Calculated properties

PbHfO2S (P4/mmm), pressure: 5 GPa by PET-OMAD-S (machine-learned potential) -> volume 16.4 Å³/atom
NbSi (Cmmm) by WC -> density of states within about 0.2 eV of the Fermi level 0.524 states/eV per atom, mean Fermi velocity 7.044 10⁵ m/s
MnSnO4 (Cmmm) by mBJ -> hole mass (harmonic mean over directions) 2.059 m_e, largest spin moment on one atom 2.611 μB
InGaO3 (Cm), uniaxial ε_[010] = +2%, ε⊥ = 0 by GGA-PBEsol -> mean electron mass 0.17 m_e
TaZn2 (Cmmm), under uniaxial strain of +1.6% in the [001] direction by GGA-PBEsol -> volume 15.1 Å³/atom
B2 MnHg by LDA -> density of states within about 0.4 eV of the Fermi level 0.657 states/eV per atom, largest spin moment on one atom 3.760 μB; vs measured: ordered moment = 3.7 μB (powder, for Mn, neutron diffraction)
ordered W0.5Mo0.5Co3 (P-6m2), (11-20)-plane biaxial strain: -0.8% by EAM (force field) -> energy relative to the unstrained cell -55.38 meV/atom, mean in-plane stress, positive in tension 4.853 GPa
ordered Sn0.25Si0.25Ge0.5O2 (P-1), (001)-plane biaxial strain: +1% by GGA-PBEsol -> hole mass (harmonic mean over directions) 1.503 m_e, energy relative to the unstrained cell 2.256 meV/atom, mean in-plane stress, positive in tension 3.488 GPa
ZrGeO4 (Cmmm) by GGA-PBE -> hole mass (harmonic mean over directions) 1.788 m_e
ZrTaN2 (P-6m2), under uniaxial strain of -1.5% in the [11-20] direction by GGA-PBE (remark: without LO-TO splitting) -> top optical phonon 642 cm-1
Au6GaSb (Pmm2) by GGA-PBEsol -> density of states within about 0.2 eV of the Fermi level 0.320 states/eV per atom
BN (P-6m2), at 1 GPa by rev-vdW-DF2 -> volume 8.6 Å³/atom; vs measured: BN (F-43m) at ambient pressure: volume = 5.91 Å³/atom (diffraction)
Co3Fe (C2/m) by WC -> density of states within about 0.2 eV of the Fermi level 0.974 states/eV per atom, mean Fermi velocity 2.952 10⁵ m/s, spin polarisation near the Fermi level -47.28 %, largest spin moment on one atom 2.443 μB
ScBr2 (Fm-3m) by GGA-PBEsol -> density 4.584 g/cm³, mean distance to the nearest neighbour 2.888 Å, lattice constant a 6.670 Å, mean distance from the Br site to its 4 nearest neighbours 2.888 Å
gamma′-Fe4C by PET-OMat-S (machine-learned potential) -> lowest optical phonon at the zone centre (negative if imaginary) 138.3 cm⁻¹
Ag3CuCo2Sn2 (Amm2) by GGA-PBEsol -> longest distance from Co to its first shell of neighbours 2.867 Å